First-principles data

Crystal, Space group, Theory, Result, measured
Cu3MnRh4O9, "P-6m2, hexagonal", r2SCAN+U, shear modulus 47 GPa; Young's modulus 130 GPa, -
MgBe8P6, P2/c, hybrid DFT (HSE06), computed least direct gap 1.84 eV, -
CdAlSiAs3, I-42d, hybrid DFT (HSE06), volume 23.6 Å³ per atom, -
Mg2Pd3Ti2O12, "P2/m, monoclinic", r2SCAN+U, computed least direct gap 1.70 eV, -
YMg2Pt, "Cmcm, orthorhombic", DFT (r2SCAN), volume 21.8 Å³ per atom, -
Ru2Cu4Si, "Cmc21, orthorhombic", DFT (r2SCAN), energy of formation -0.13 eV per atom, -
BeSi2Sb2, "C2, monoclinic", r2SCAN+rVV10, energy of formation 0.04 eV per atom, -
inverse trirutile Cr2WO6, "P42/mnm, tetragonal", r2SCAN+U, volume 10.4 Å³ per atom, volume 10.35 Å³/atom (diffraction)